First-principles data

## CsAuO2 (space group C2/m)
HSE06 results
computed smallest direct gap: 2.980 eV

## pyrochlore Lu₂Zr₂O₇
LDA results
computed smallest direct gap: 2.149 eV

## Be₂RuH₆ (space group Fm-3m)
BLYP results
computed smallest direct gap: 3.190 eV

## GaAl3N4 (space group P-43m), +1.5% biaxial strain in the (001) plane
PBEsol results
computed smallest direct gap: 3.120 eV
lab value: Al0.75Ga0.25N (alloy, wurtzite, P63mc): band gap = 5.25 eV (film, 300 K, deep-UV photoluminescence)

## zinc-blende magnesium selenide, at a pressure of 0.5 GPa
r²SCAN results
computed smallest direct gap: 3.385 eV
lab value: MgSe (zinc blende, F-43m) at ambient pressure: band gap = 4.05 eV (300 K)

## CsAsH₂ (space group Cm)
HSE06@PBE results
computed smallest direct gap: 2.414 eV

## ordered AlTlS₀.₅Se₁.₅ (space group P3m1), ε_biax = -2% in the (0001) plane
r²SCAN results
computed smallest direct gap: 1.331 eV

## Al3BP3As (space group Pmm2)
ωB97X results
computed smallest direct gap: 6.125 eV

## GeSiCSn (space group Cc)
mBJ results
computed smallest direct gap: 0.503 eV

## Cu₂CrS₄ (space group P-42m), ε_biax = -1% in the (001) plane
SCAN0 results
computed smallest direct gap: 2.122 eV

## PbGe₂Te₃ (space group Cm), ε_biax = +1% in the (001) plane
HSE06 results
computed smallest direct gap: 1.250 eV

## CsClF₆ (space group R-3), ε_biax = -1.6% in the (0001) plane
HSE06 results
computed smallest direct gap: 4.579 eV

## NaTaF₆ (sodium hexafluorotantalate) (space group Fm-3m)
N12-SX results
computed smallest direct gap: 8.821 eV

## ordered Cd₀.₅Mg₀.₅S (space group Pmn2₁), ε_[001] = +2.4%, uniaxial
r2SCAN-L results
computed smallest direct gap: 2.218 eV

## ordered Mg₀.₈Cd₀.₂Te (space group I-4m2)
r²SCAN results
computed smallest direct gap: 2.522 eV

## Ga₂Se₂S (space group Cm), ε_biax = -3% in the (100) plane
HSE06+D3(BJ) results
computed smallest direct gap: 2.154 eV
energy relative to the unstrained cell: 20.52 meV/atom
mean in-plane stress, positive in tension: -5.306 GPa

## Sr5SSe4 (space group I4/mmm), at 1 GPa
rVV10 results
computed smallest direct gap: 2.122 eV

## ZnSiN2 (space group R-3m), +2.4% uniaxial strain along [0001]
WC results
computed smallest direct gap: 2.772 eV

## MgCa3O4 (space group P-43m), on the lattice of MgCd3O4
HSE06 results
computed smallest direct gap: 4.629 eV

## LiCdInSe₃ (space group Cm), ε_biax = -1.2% in the (001) plane
r²SCAN results
computed smallest direct gap: 1.557 eV

## Rb₂Na₂HfTe₄ (space group C222), lattice fixed to that of Cs₂Na₂HfTe₄
HISS results
computed smallest direct gap: 3.100 eV

## BaLaCuSe₃ (space group Cmcm), lattice fixed to that of BaYCuSe₃
PBEsol0 results
computed smallest direct gap: 2.700 eV

## ordered In₀.₂Al₀.₈P₀.₈Sb₀.₂ (space group R3m), lattice fixed to that of InAl₄P₄As
optB86b-vdW results
computed smallest direct gap: 0.875 eV

## wurtzite gallium mononitride, uniaxial [11-20] strain of +2.4%, laterally clamped
DD-r2SCANH results
computed smallest direct gap: 3.295 eV
lab value: unstrained GaN (wurtzite, P63mc): band gap = 3.42 eV